Calculated properties

crystal & space group & case & functional & result & measured \\
\hline
Mg$_5$ZnSe$_3$Te$_3$ & P3m1 & biaxially strained by -1.5% in the (11-20) plane & HSE06 hybrid DFT & calculated lowest direct band-gap energy E$_{dir}$ 2.529 eV; hole eff. mass (directional harmonic avg.) 0.399 m₀; ΔE vs. the undeformed cell 2.573 meV per atom; half-trace of the in-plane stress tensor (compression negative) -0.998 GPa & - \\
matlockite-type BaFBr & P4/nmm & - & HSEsol & calculated lowest direct band-gap energy E$_{dir}$ 5.910 eV & band gap 8.3 eV (excitation spectrum threshold) \\